formula  symmetry  case  theory  remark  EA [eV]  measured
TiS2  #12  two-dimensional crystal, 4 layers  r2SCAN-L  -  5.8  -
ZrPd2O6 (11-20)  #162  10.2 Å film  r2SCAN+D3(BJ)  -  6.4  -
Ge5Si (010)  #11  4.0 Å film, hydrogen-capped  HSE  -  2.6  -
FrK2H3 (11-20)  #164  6.2 Å film  GGA-PBEsol  -  1.3  -
SrAg2Te2 (110)  #15  9.7 Å film  HISS  -  3.2  -
Sr6S5Se (010)  #12  19.1 Å film  v2-sregTM  -  2.0  -
MgAgInSe3 (010)  #8  6.4 Å film  HSE  -  3.9  -
LaBrI2  -  two-dimensional crystal  HSE  -  3.3  -
BaAgBi (11-20)  #187  4.9 Å film  GGA-PBEsol  -  2.9  -
UV2O6 (11-20)  #162  9.9 Å film  r²SCAN  -  4.6  -
In2PbF4  I4/mmm  sheet, 4 layers  rVV10  -  3.5  -
Cu2SiS3 (010)  #44  10.8 Å film  HSE  -  4.0  -
SrS3  Aea2  (100) surface, 13.5 Å film  HSE  -  2.9  -
BaO6Cl2 (010)  #43  13.3 Å film  r²SCAN  -  1.7  -
SrCa5S6 (010)  #12  18.1 Å film  HISS  -  2.0  -
Ga2O3  Pbcn  (100) surface, 3.7 Å film  vdW-DF-cx  -  4.7  Ga2O3 (C2/m): electron affinity 4 eV (single crystal, (100) face, photoemission spectroscopy)
ZnInAsSe  R3m  (11-20) surface, 12.5 Å film  HISS  -  3.9  -
In2TeSe  Cm  sheet, 4 layers  HSE06+D3  doubtful  4.1  -
KLaSSe (11-20)  #160  10.8 Å film  LDA  -  2.6  -
BeZn2SeTe2 (11-20)  #156  8.2 Å film  HSE  -  3.1  -
Bi2Sb4SeTe8  #8  two-dimensional crystal, 2 layers  HSEsol  doubtful  4.3  -
LuTlS2 (11-20)  #166  3.9 Å film  HSE  -  2.8  -
ordered InP0.5As0.5 (100)  #31  8.5 Å film  HISS  -  3.7  -
Cs2ZrCl6  Fm-3m  (110) surface, 14.6 Å film  GGA-PBEsol  -  3.6  -
SnSe2  #166  two-dimensional crystal, 3 layers  HSE06+D3  -  5.3  SnSe2 (P-3m1): electron affinity 5.18 eV (n-type)
HgZn4S4Se (100)  #44  7.8 Å film  PBEsol+D3(BJ)  -  3.8  -
Al3PAs2 (100)  #5  17.8 Å film  r2SCAN+rVV10  -  4.4  -
SnHgS2 (10-10)  #164  12.6 Å film  SOGGA  -  5.1  -
In3Ga3Se4Te2  #8  two-dimensional crystal, 1 layer  HSE06@PBE  doubtful  3.9  -
CsBr  -  (10-10)-oriented film, about 13 Å thick  GGA-PBEsol  -  0.9  -
Mo5S6Se4  Cm  sheet, 1 layer  HISS  -  4.2  -
Hf2N2Se (010)  #71  12.3 Å film  HSE  -  2.7  -